Measurements on CuGaSe2 (I-42d) find a band gap of 1.63 eV.
Task: estimate the PBE0 result for chalcopyrite CGSe (I-42d).
Answer: calculated smallest direct gap 1.971 eV

Task: estimate the PBE+D3(BJ) result for gray selenium (Se) ([11-20] axis strained uniaxially by -1.6%).
Answer: mean transverse strain 0.368 %

Task: estimate the PBEsol result for Mg3SSeTe (P3m1) (remark: without LO-TO splitting).
Answer: top optical phonon 351 cm⁻¹

Q: What does PBE give for LaNi7In6 (Ibam)?
A: The lattice constant a is 8.050 Å, the lattice constant b is 9.411 Å and the lattice constant c is 12.61 Å.

Task: estimate the PBEsol result for AlGaIn2O6 (P-6m2).
Answer: hole mass (harmonic mean over directions) 1.696 m_e, shear modulus (Hill average) 79.80 GPa, Young's modulus (Hill average) 209.1 GPa, elastic constant C11 274.4 GPa and elastic constant C12 144.7 GPa

Task: estimate the rSCAN result for hafnium germanate (HfGeO4) (P2/c) (remark: doubtful: it includes the strain energy of another functional's geometry).
Answer: energy of formation -2.86 eV per atom

Task: estimate the r2SCAN+rVV10 result for PtTiSe4 (P2/m) (remark: doubtful: it includes the strain energy of another functional's geometry).
Answer: energy of formation -0.78 eV per atom

Experimentally, AlAs (F-43m) has a volume of 22.67 Å³/atom (diffraction).
Q: What does PBE give for cubic aluminium arsenide?
A: The volume is 23.6 Å³ per atom.

Task: estimate the rVV10 result for SnGe4STe4 (R3m).
Answer: mean electron mass 0.25 electron masses

Q: What does PET-OMat-S+D3(BJ) (machine-learned potential) give for demicheleite-(Br) (bismuth thiobromide) ([010] axis strained uniaxially by +2.4%)?
A: The energy relative to the unstrained cell is 2.145 meV/atom and the uniaxial stress, positive in tension is 1.037 GPa.

Q: What does GLLB-SC give for ZnCdSSe (R3m)?
A: The hole mass (harmonic mean over directions) is 0.322 m_e.

Task: estimate the GW (G0W0@PBEsol) result for Al3YN4 (P3m1).
Answer: calculated smallest direct gap 3.687 eV

Task: estimate the PBE result for NiYTm2 (Pnma).
Answer: volume 25.1 Å³ per atom

Task: estimate the LDA result for SnMg2SiN4 (I-4) ([001] axis strained uniaxially by -1.6%).
Answer: hole mass (harmonic mean over directions) 1.029 m_e, energy relative to the unstrained cell 0.874 meV/atom and uniaxial stress, positive in tension -1.386 GPa

In the lab, unstrained GaInO3 (P63/mmc) shows a volume of 11.42 Å³/atom (diffraction).
Q: What does r2SCAN give for GaInO3 (R3c) ((11-20)-plane biaxial strain: -1.6%)?
A: The volume is 10.8 Å³ per atom.

Q: What does PBE+D3(BJ) give for trigonal tellurium ([1-100] axis strained uniaxially by -2%)?
A: The mean transverse strain is 0.581 %.

Task: estimate the r2SCAN+D3(BJ) result for Cd2ZnCl6 (P-3m1) (+1.5% uniaxial strain along [11-20]).
Answer: energy relative to the unstrained cell 0.540 meV/atom and uniaxial stress, positive in tension 0.605 GPa

Task: estimate the HSE06@PBE result for SrMgS2 (R-3m) (-1% uniaxial strain along [11-20]).
Answer: calculated band gap 3.71 eV

Task: estimate the MACE-MPA-0 (machine-learned potential) result for In5AlP6 (P-4m2).
Answer: shear modulus (Hill average) 30.92 GPa, Young's modulus (Hill average) 81.23 GPa, elastic constant C11 122.7 GPa, elastic constant C12 34.20 GPa, elastic constant C13 60.08 GPa and elastic constant C33 98.93 GPa

Q: What does PBEsol give for Na2CoGaO4 (C2/m) (+2.4% uniaxial strain along [010])?
A: The longest distance from Ga to its first shell of neighbours is 2.026 Å and the mean transverse strain is -0.528 %.

Q: What does LDA give for Mo2STe3 (P-3m1) (-2.25% biaxial strain in (0001), no Poisson relaxation)?
A: The calculated band gap is 0.00 eV.

Task: estimate the revTPSS result for Cd2SSe (P4/mmm).
Answer: volume 21.6 Å³ per atom

Task: estimate the MACE-MPA-0 (machine-learned potential) result for BaGa5 (P6/mmm).
Answer: bulk modulus 40 GPa

Q: What does PBEsol give for TiVO4 (Cmmm) (on the lattice of CrVO4)?
A: The density of states within about 0.2 eV of the Fermi level is 0.447 states/eV per atom, the spin polarisation near the Fermi level is 94.09 % and the largest spin moment on one atom is 0.886 μB.